Calculated properties

1. LiAg3Cl4(100) surface (space group C2/m, no. 12), 6.4 Å film: PBE surface energy 0.22 J/m2
2. In2O2ClBr (space group Pmm2, no. 25), sheet, 2 layers: HSE06@PBE calculated band gap 3.14 eV
3. Ca3SnH2 (space group Cmcm, no. 63): PBEsol volume 21.3 Å³/atom [experiment: volume 21.93 Å³/atom (296 K, diffraction)]
4. NiCuAl3(11-20) surface (space group P3m1, no. 156), 4.1 Å film: PBEsol work function 4.69 eV